DFT results

As measured, TaSi2 (P6222) has a work function of 4.71 eV (298 K). PBEsol gives the TaSi2 (001) surface (space group No. 139) (8.2 Å film) a work function of 4.15 eV.
r²SCAN+rVV10 gives a freestanding sheet of AuHO2 (space group No. 31) (5 layers) (remark: doubtful) an electron affinity of 5.45 eV.
LDA predicts that the MnFe (110) surface (space group No. 221) (5.9 Å film) has a surface energy of 3.62 J/m².
As measured, In0.5Ga0.5N (alloy, wurtzite, P63mc) has a band gap of 1.75 eV (film, 295 K, optical absorption). AM05 gives a tin substitutional on gallium (Sn_Ga) in ordered In0.5Ga0.5N (space group No. 156) (1 in 9) a theoretical widest gap near the Fermi level of 0.216 eV and a theoretical gap between filled and empty levels of 0.000 eV.
LDA gives SnSSe (space group No. 11) a mean electron effective mass of 0.29 electron masses.
PBEsol gives RuNiGe2 (space group P21) a volume of 13.3 Å³ per atom.
MACE-MPA-0 (machine-learned potential) predicts that a neutral vacancy on the sulfur sublattice (v_S) (site 3 of 3) in WVS3Se (space group No. 156) (24-atom cell, from the pure elements) (remark: doubtful: it includes the strain energy of another functional's geometry) has a formation energy of 2.73 eV.
In the lab, GaAs (zinc-blende, F-43m) shows a surface energy of 0.86 J/m² ((110) face). PBE predicts that the wurtzite GaAs (11-20) surface (10.2 Å film) has a surface energy of 0.48 J/m².
PBE gives the ordered Zr0.5Ti0.5Si (010) surface (space group No. 31) (20.1 Å film) a density of states within about 0.2 eV of the Fermi level of 0.460 states/eV per atom.
PBE gives BaWO4 (space group No. 141) a volume of 19.8 Å³ per atom.
RPBE gives the PtCuAl3 (11-20) surface (space group No. 156) (8.5 Å film) (remark: doubtful: it includes the strain energy of another functional's geometry) a surface energy of 1.04 J/m².
PBE predicts that a sheet of ZrSn2SeS5 has a theoretical band gap of 0.82 eV.
PET-OMat-S (machine-learned potential) gives the (110) surface of TiNbCN (space group P4/mmm) (4.3 Å film) a surface energy of 1.25 J/m².
PBEsol gives a (10-10)-oriented slab of InN (about 12 Å thick, with Al for the outermost In) an electron affinity of 4.76 eV.
HSE06 gives V substituting for Ti in LuScTi2O7 (space group C2) (25% V) a theoretical gap between filled and empty levels of 2.840 eV, a net spin moment of the cell of 1 μB and a largest spin moment on one atom of 0.937 μB.
LDA gives a neutral vacancy on the bromine sublattice (V_Br) (4-fold site) in CsPb2Br5 (space group No. 140) (32-atom cell) a mean outward shift of the defect site's first shell of neighbours of -0.031 Å and a largest shift of a host atom of 0.064 Å.
PBE gives ordered BeSe0.75S0.25 (space group No. 215) a volume of 16.7 Å³ per atom.
MACE-MPA-0 (machine-learned potential) predicts that Cr3TaCN3 (space group No. 156) has a formation energy of -0.41 eV per atom.
Experimentally, FeB4 (Pnnm) has a volume of 7.28 Å³/atom (diffraction). LDA gives FeB4 (space group Pnnm) a volume of 6.9 Å³ per atom.
PBEsol predicts that In3PAsSb (space group No. 8) has a formation energy of -0.15 eV per atom.
PBEsol gives a neutral K vacancy (7-fold site) in K2PO3F (space group Pnma) (28-atom cell) (remark: doubtful) a net spin moment of the cell of 0.395 μB and a largest spin moment on one atom of 0.065 μB.
PET-MAD-S 1.6 (machine-learned potential) predicts that ordered In0.75Al0.25N (space group No. 156) has a formation energy of -0.42 eV per atom.
EAM (force field) gives Pt2AgCu3 (space group No. 38) a bulk modulus of 158 GPa.
r2SCAN gives a neutral vacancy on the tin sublattice (V_Sn) (next to 6 Ag and 3 Sc) in ScAgSn (space group No. 157) (27-atom cell) a density of states within about 0.4 eV of the Fermi level of 0.333 states/eV per atom.
LDA predicts that an indium substitutional on silver (In_Ag) in Ti2Ag (space group No. 139) (1 in 9) has a density of states within about 0.4 eV of the Fermi level of 0.830 states/eV per atom.
LAK gives a germanium substitutional on arsenic (Ge_As) (site 2 of 2) in NbMoAs2 (space group No. 164) (1 in 16) (remark: doubtful: it includes the strain energy of another functional's geometry) a substitution energy of 0.47 eV.
r²SCAN+rVV10 predicts that Ga2Te2S (space group No. 9) has a bulk modulus of 32 GPa.
PBEsol gives a neutral vacancy on the magnesium sublattice (V_Mg) (next to 3 S and 1 Se) in ordered Mg0.4Zn0.6S0.8Se0.2 (space group No. 8) (30-atom cell) a mean outward shift of the defect site's first shell of neighbours of -0.190 Å and a largest shift of a host atom of 0.201 Å.
PBEsol+U gives a bismuth substitutional on copper (Bi_Cu) in CuSe2O5 (space group No. 2) (1 in 4) (remark: doubtful: the moment doesn't fit the electron count, so bands are partly filled on this k-mesh) a net spin moment of the cell of 0.619 μB and a largest spin moment on one atom of 0.448 μB.
PBE0@PBE gives a chlorine substitutional on oxygen (Cl_O) (site 2 of 2) in ordered Sn0.5Si0.5O2 (space group No. 20) (6.25% Cl) (remark: doubtful) a theoretical widest gap near the Fermi level of 2.327 eV.
LDA predicts that ordered TiNCl0.5Br0.5 (space group No. 25) (remark: doubtful: it includes the strain energy of another functional's geometry) has a formation energy of -2.02 eV per atom.
RPBE predicts that the ordered Mg0.5Cd0.5Se (110) surface (space group No. 122) (10.6 Å film) has an ionization potential of 5.90 eV.